GeSn2N4 (Pm) | PBEsol | volume 14.8 Å³ per atom
Sr2PbSnO6 (Fm-3m) | PBE | density 6.695 g/cm³ | mean distance to the nearest neighbour 2.247 Å | lattice constant a 8.399 Å | mean distance from the Pb site to its 6 nearest neighbours 2.145 Å
InAlPSb (Pmm2), +3% shear strain between [010] and [100] | MACE-MPA-0 (machine-learned potential) | energy relative to the unstrained cell 1.282 meV/atom | shear stress 0.499 GPa
wurtzite lithium fluoride | PBEsol | lowest optical phonon at the zone centre (negative if imaginary) 145.3 cm⁻¹ | mean electronic relative permittivity 1.905 [experiment: LiF (Fm-3m): electronic permittivity 1.92]
CdZnSnO4 (Pmma), -0.8% biaxial strain parallel to (001) | SevenNet-0 (machine-learned potential) | energy relative to the unstrained cell 0.929 meV/atom | mean in-plane stress, positive in tension -1.391 GPa
Ti2Rh5Cu2Al5 (P4mm) | PBEsol | volume 13.4 Å³ per atom
NaO (P4/mmm) | PBEsol+D3(BJ) (remark: doubtful: it includes the strain energy of another functional's geometry) | energy of formation -0.78 eV per atom [experiment: Na2O2 (hexagonal, P-62m): formation enthalpy -513 kJ/mol (298 K)]
Ge3Si (R3m) | PBE | computed smallest direct gap 0.218 eV